Formula & Space group & Theory & Result & experiment \\
\hline
InGeS & P-3m1 & r²SCAN+rVV10 & average volume per atom 25.2 Å^3/atom & - \\
zinc blende mercury telluride & - & r2SCAN & average volume per atom 35.4 Å^3/atom & volume = 33.50 Å³/atom (diffraction) \\
orthorhombic Os2O3Br4 & Pmmm & r²SCAN+rVV10 & ΔH_f -0.65 eV per atom & - \\
orthorhombic BeSiSb2 & Pna2_1 & r2SCAN & average volume per atom 24.6 Å^3/atom & - \\